Simulation summary

CdCoC2O6 [R-3], neutral Cd-on-Co antisite defect (Cd_Co), supercell size: 40 atoms
functional: r2SCAN
remark: doubtful
calculated largest E_g near the Fermi energy: 1.624 eV

In3Ga3S2Se4 [P3m1], Cl substituting for Se (site 1 of 4), 1 in 12
functional: HSE06+D3(BJ)
remark: doubtful
calculated largest E_g near the Fermi energy: 1.153 eV
total magnetic moment per cell: 0.500 Bohr magnetons
largest atomic spin magnetic moment: 0.019 Bohr magnetons

Bi2AsS2 [C2/m], Bi-site Sb (Sb_Bi) (3-fold site), 8.33% Sb substitution
functional: HSE06
calculated largest E_g near the Fermi energy: 0.778 eV
calculated energy of the lowest unoccupied state relative to the highest occupied state: 0.778 eV

Cd7S4Se3 [R3m], neutral S vacancy (site 3 of 4), 42-atom cell
functional: HSE06
calculated largest E_g near the Fermi energy: 1.762 eV
calculated energy of the lowest unoccupied state relative to the highest occupied state: 1.762 eV

CdHg2S3 [I-4m2], neutral S vacancy (next to 2 Cd and 2 Hg), 30-atom cell
functional: r2SCAN
calculated largest E_g near the Fermi energy: 1.080 eV
calculated energy of the lowest unoccupied state relative to the highest occupied state: 1.080 eV

double perovskite MgLa2GeO6, O-site C (C_O), 16.7% C substitution
functional: HSE06
calculated largest E_g near the Fermi energy: 1.060 eV
calculated energy of the lowest unoccupied state relative to the highest occupied state: 1.007 eV
total magnetic moment per cell: 2 Bohr magnetons

NaLa2FeO6 [R-3], Fe-site Co (Co_Fe), substituted fraction x = 1/4
functional: optB86b-vdW+U
remark: doubtful
calculated largest E_g near the Fermi energy: 0.840 eV

SrTaNO2 [P4mm], N-site S (S_N), substituted fraction x = 1/6
functional: HSE06
calculated largest E_g near the Fermi energy: 2.908 eV
calculated energy of the lowest unoccupied state relative to the highest occupied state: 0.000 eV
experiment: undoped SrTaNO2 (I4/mcm): optical gap = 2.1 eV (powder, diffuse reflectance onset)

In8PAs7 [Amm2], Fe substituting for In (site 3 of 5), 1 in 16
functional: evGW0@r2SCAN
remark: doubtful
calculated largest E_g near the Fermi energy: 0.517 eV
calculated energy of the lowest unoccupied state relative to the highest occupied state: 0.296 eV

Zn6S3Se2Te [P3m1], neutral S vacancy defect (Vac_S) (site 2 of 3), supercell size: 36 atoms
functional: B1WC
calculated largest E_g near the Fermi energy: 0.943 eV
calculated energy of the lowest unoccupied state relative to the highest occupied state: 0.943 eV

lithium hexafluoroplumbate [R3]
functional: PBEsol
calculated largest E_g near the Fermi energy: 4.286 eV
calculated energy of the lowest unoccupied state relative to the highest occupied state: 3.440 eV

CdI2-type silicon disulfide
functional: DD-r2SCANH
calculated largest E_g near the Fermi energy: 2.616 eV
calculated energy of the lowest unoccupied state relative to the highest occupied state: 2.616 eV

ferroelectric lithium niobate [R3c]
functional: HSE06
calculated largest E_g near the Fermi energy: 5.130 eV
calculated energy of the lowest unoccupied state relative to the highest occupied state: 5.130 eV
experiment: band gap = 4.2 eV (trigonal, single crystal)

HfGe2SiO8 [C2/m]
functional: r2SCAN
calculated largest E_g near the Fermi energy: 3.166 eV
calculated energy of the lowest unoccupied state relative to the highest occupied state: 3.166 eV

In5GaSe6 [P3m1]
functional: HSE06+D3(BJ)
calculated largest E_g near the Fermi energy: 1.089 eV
calculated energy of the lowest unoccupied state relative to the highest occupied state: 1.089 eV

zirconium triselenide [P2_1/m]
functional: HSE06
calculated largest E_g near the Fermi energy: 1.080 eV
calculated energy of the lowest unoccupied state relative to the highest occupied state: 1.080 eV
experiment: optical gap = 1.25 eV (ZrSe3 type)

zinc-blende ZnSe [F-43m]
functional: HSE06
calculated largest E_g near the Fermi energy: 2.429 eV
calculated energy of the lowest unoccupied state relative to the highest occupied state: 2.429 eV
experiment: band gap = 2.8 eV (cubic)

K2B2Se7 [P-1], neutral B vacancy, 44-atom cell
functional: HSE06
calculated largest E_g near the Fermi energy: 1.129 eV
calculated energy of the lowest unoccupied state relative to the highest occupied state: 1.129 eV
total magnetic moment per cell: 1 Bohr magnetons
largest atomic spin magnetic moment: 0.308 Bohr magnetons

SrYCuS3 [P21/m], neutral Y vacancy, 36-atom cell
functional: PBEsol
calculated largest E_g near the Fermi energy: 1.120 eV
calculated energy of the lowest unoccupied state relative to the highest occupied state: 0.000 eV

CrVO4-type InPO4 [Cmcm], Tl substituting for In, 1 in 6
functional: HSE06
calculated largest E_g near the Fermi energy: 3.900 eV
calculated energy of the lowest unoccupied state relative to the highest occupied state: 3.900 eV
experiment: undoped InPO4 (Cmcm): band gap = 3.8 eV

MoOBr4 [I4], neutral O vacancy defect (Vac_O), supercell size: 30 atoms
functional: rVV10
calculated largest E_g near the Fermi energy: 0.405 eV
calculated energy of the lowest unoccupied state relative to the highest occupied state: 0.000 eV

In2AlP3 [P21], neutral P vacancy (next to 3 Al and 1 In), 24-atom cell
functional: HSE06
calculated largest E_g near the Fermi energy: 0.428 eV
calculated energy of the lowest unoccupied state relative to the highest occupied state: 0.000 eV

Be2PN3 [Cmc2_1], N-site Se (Se_N) (next to 3 Be and 1 P), substituted fraction x = 1/18
functional: HSE06
remark: doubtful: two programs disagree under PBEsol
calculated largest E_g near the Fermi energy: 1.911 eV
total magnetic moment per cell: 1 Bohr magnetons

La2Zr2GeO9 [C2/m]
functional: DD-RSH-CAM
calculated largest E_g near the Fermi energy: 6.957 eV
calculated energy of the lowest unoccupied state relative to the highest occupied state: 6.957 eV

Bi3InSe6 [P2_1/m], Se-site Br (Br_Se) (site 2 of 6), substituted fraction x = 1/24
functional: HSE06
calculated largest E_g near the Fermi energy: 0.813 eV
calculated energy of the lowest unoccupied state relative to the highest occupied state: 0.000 eV
experiment: Bi1.5In0.5Se3 (alloy, R-3m): band gap = 0.6 eV (film, optical)

CaMgSc4O8 [R3m]
functional: PBEsol
calculated largest E_g near the Fermi energy: 3.831 eV
calculated energy of the lowest unoccupied state relative to the highest occupied state: 3.831 eV

iron chromite [Cmcm], neutral Cr vacancy defect (Vac_Cr), supercell size: 42 atoms
functional: HSEsol
calculated largest E_g near the Fermi energy: 0.697 eV
calculated energy of the lowest unoccupied state relative to the highest occupied state: 0.560 eV
total magnetic moment per cell: 4 Bohr magnetons
largest atomic spin magnetic moment: 4.118 Bohr magnetons
experiment: undoped FeCr2O4 (Fddd): band gap = 2.5 eV (single crystal, 10 K, optical conductivity onset from reflectivity)

gadolinium aluminate perovskite [Pnma]
functional: N12-SX
calculated largest E_g near the Fermi energy: 6.762 eV
calculated energy of the lowest unoccupied state relative to the highest occupied state: 6.762 eV
largest atomic spin magnetic moment: 6.836 Bohr magnetons
experiment: optical gap = 7.08 eV (host exciton energy), ordered moment = 6.1 μB (for Gd, below 0.83 of the Néel temperature, neutron diffraction)

Cd4Zn4Se7Te [Pm], In substituting for Zn (site 4 of 4), 1 in 8
functional: PBEsol
remark: doubtful
calculated largest E_g near the Fermi energy: 0.270 eV

MgF2 [Pbcn], Ag substituting for Mg, 1 in 8
functional: DD-r2SCANH
remark: doubtful
calculated largest E_g near the Fermi energy: 7.114 eV
experiment: undoped MgF2 (P42/mnm): band gap = 12.0 eV

Pb4SnSe2Te3 [Fmm2], Pb-site Bi (Bi_Pb) (site 3 of 4), substituted fraction x = 1/12
functional: HSE06
calculated largest E_g near the Fermi energy: 0.201 eV
calculated energy of the lowest unoccupied state relative to the highest occupied state: 0.000 eV

Ca4GeSe5 [I4], neutral Ge-on-Ca antisite defect (Ge_Ca), supercell size: 30 atoms
functional: HSEsol
calculated largest E_g near the Fermi energy: 2.697 eV
calculated energy of the lowest unoccupied state relative to the highest occupied state: 2.697 eV